Calculated properties

TiBaTe<sub>3</sub> (P6<sub>3</sub>/mmc) ((0001) in-plane biaxial strain of -2%) was studied in DFT (r2SCAN), where its volume equals 31.7 Å³/atom.

ordered W<sub>0.25</sub>Mo<sub>0.75</sub>N (Fmm2) (uniaxial strain ∥ [010]: +0.8%) was studied in PET-MAD-S 1.6 (machine-learned potential), where its volume equals 10.1 Å³/atom.

Within DFT (PBE), ordered Cd<sub>0.5</sub>Mg<sub>0.375</sub>Zn<sub>0.125</sub>Te (I-4m2) (at 0.5 GPa) is found to have a volume of 34.9 Å³/atom.

Within DFT (PBEsol), potassium hexachlorostannate (K<sub>2</sub>SnCl<sub>6</sub>) (P2<sub>1</sub>/c) is found to have a volume of 28.1 Å³/atom. Experiment gives K2SnCl6 (P4/mnc) a volume of 27.61 Å³/atom (diffraction).

GeSi3 (Fmm2) (+1% biaxial strain in the (100) plane) was studied in DFT (PBE), where its volume equals 22.8 Å³/atom.

zinc-blende indium arsenide (uniaxial strain ∥ [111]: +1%) was studied in GFN1-xTB (tight binding), where its volume equals 28.2 Å³/atom. In experiments on unstrained InAs (F-43m), the volume is 27.79 Å³/atom (diffraction).

Within PBE+U, Ir<sub>6</sub>Gd<sub>6</sub>As<sub>17</sub> (I-43m) is found to have a volume of 21.0 Å³/atom.

NiIrRu<sub>2</sub> (P2/m) (at 5 GPa) was studied in DFT (LDA), where its volume equals 12.5 Å³/atom.

Zr<sub>2</sub>PbBaO<sub>6</sub> (Pmm2) ((001) in-plane biaxial strain of +1%) was studied in LAK, where its volume equals 15.4 Å³/atom.

zinc-blende cadmium sulphide (at 4 GPa) was studied in DFT (PBE), where its volume equals 24.5 Å³/atom. In the lab, CdS (F-43m) at ambient pressure shows a volume of 24.81 Å³/atom (diffraction).

galena (lead(II) sulfide) (Fm-3m) was studied in DFT (r2SCAN), where its volume equals 26.6 Å³/atom. As measured, it has a volume of 25.98 Å³/atom (200 K, diffraction).

AgGaOS (R3m) was studied in MACE-MPA-0 (machine-learned potential), where its volume equals 14.8 Å³/atom.